ZnHgCd4S6 (P3m1, #156) (cell parameters taken from Cd4HgZnSe6) was studied in MACE-MPA-0 (machine-learned potential) (remark: without LO-TO splitting), where its highest optical phonon frequency at Γ equals 239 cm⁻¹.
ZnVHf (P4/nmm, #129) was studied in PET-OMat-S (machine-learned potential), where its minimum optical phonon frequency ω_min at the Γ point (imaginary modes negative) equals 78.60 cm⁻¹.
Within PBEsol, In3Ga2As2Bi3 (R3m) is found to have a minimum optical phonon frequency ω_min at the Γ point (imaginary modes negative) of 20.53 cm⁻¹.
Within r2SCAN, ordered YHf0.75Zr0.25Pb (C2/m, #12) is found to have a formation energy per atom of -0.46 eV/atom.
Within HSE06, MnNb3Ta2 (R-3m, #166) is found to have a density of states within about 0.2 eV of the Fermi energy of 0.355 states/eV per atom, a Voigt–Reuss–Hill shear modulus of 86.86 GPa, a polycrystalline Young's modulus (Hill) of 228.4 GPa, a C11 of 306.6 GPa, a C12 of 135.5 GPa and a C13 of 161.1 GPa.
Within PBEsol, MgSO4 (I-4, #82) (remark: without LO-TO splitting) is found to have a highest optical phonon frequency at Γ of 1131 cm⁻¹. As measured, MgSO4 (Pnma) has a highest zone-centre phonon of 1256 cm⁻¹ (powder, Raman spectroscopy).
InGaSe2Te (Cm) (-0.75% biaxial strain in the (001) plane) was studied in r2SCAN+D3(BJ), where its volume per atom equals 27.6 Å³ per atom.
Within r2SCAN+D3(BJ), AuSc5 (C2/m, #12) is found to have a formation energy per atom of -0.27 eV/atom.